DFT results

In experiments on CsGdTe3Zn (Cmcm), the volume is 35.98 Å³/atom (153 K, diffraction). At the PBE level, CsGdTe3Zn [Cmcm] shows a volume of 38 Å³ per atom.
According to r2SCAN+D4, bismuth monotelluride (BiTe) [P-3m1] has a net magnetic moment of 0.0 μB per atom.
At the HSE06+D3 level, Cl4HgPb [I4_1/a] shows a theoretical band gap of 4.0 eV.
When TiFeH2 (P2/m) is measured, the volume is 7.78 Å³/atom (diffraction). According to r²SCAN, TiFeH2 [Cmmm] has a volume of 8 Å³ per atom.
At the r2SCAN+rVV10 level, LaP3Zn3 [R3m] shows a formation energy of -0.7 eV per atom.
Experiment gives MnO2 (P42/mnm) a volume of 9.30 Å³/atom (diffraction). According to r2SCAN+U, MnO2 [Pnnm] has a volume of 10 Å³ per atom.
According to r2SCAN+rVV10, As3K2LiO18Te3 [P321] has a net magnetic moment of 0.0 μB per atom.
At the HSE06 level, Hg3Re2O8S2 [C2/c] shows a volume of 21 Å³ per atom.